Simulation summary

1. HfGeO4 (I41/a), (001) surface, 7.8 Å film: HSE06@PBE calculated bandgap 5.56 eV
2. calcium lead sulfide CaPbS2 (R-3m, #166), (11-20) facet, slab thickness = 6.1 Å: DFT (PBE) calculated bandgap 0.32 eV
3. CoNi4AlSi4 (Cmmm): DFT (PBEsol) calculated bandgap 0.00 eV
4. (110) tetragonal strontium acetylide surface, slab thickness = 11.6 Å: HSE06@PBE calculated bandgap 2.97 eV
5. GeO8SiSn2 (P1, #1): mBJ calculated bandgap 4.07 eV
6. orthorhombic tridymite (SiO2) (C2221), (110) surface, 4.4 Å film: HSE06@PBE calculated bandgap 7.28 eV [measured: bulk SiO2 (quartz, P3121): band gap 9.0 eV (approximate)]
7. hafnium tin molybdenum sulfide HfSnMoS6, two-dimensional (2D) nanosheet: DFT (PBEsol) calculated bandgap 0.25 eV
8. Al6S2Se3Te, two-dimensional (2D) nanosheet: DFT (PBEsol) calculated bandgap 1.94 eV
9. IrAl3 intermetallic (R-3m, #166): DFT-LDA calculated bandgap 0.00 eV
10. TaNb2 (Fmmm): DFT (PBE) calculated bandgap 0.00 eV
11. (100) silver orthothiophosphate surface (Pmn21, #31), slab thickness = 7.5 Å: LAK calculated bandgap 2.64 eV [measured: bulk Ag3PS4 (Pmn21): band gap 2.43 eV (powder, diffuse reflectance)]
12. elemental rhodium, thin (111)-oriented layer, thickness of about 11 Å, with substitution of the outermost Rh by Cu: PW91 calculated bandgap 0.00 eV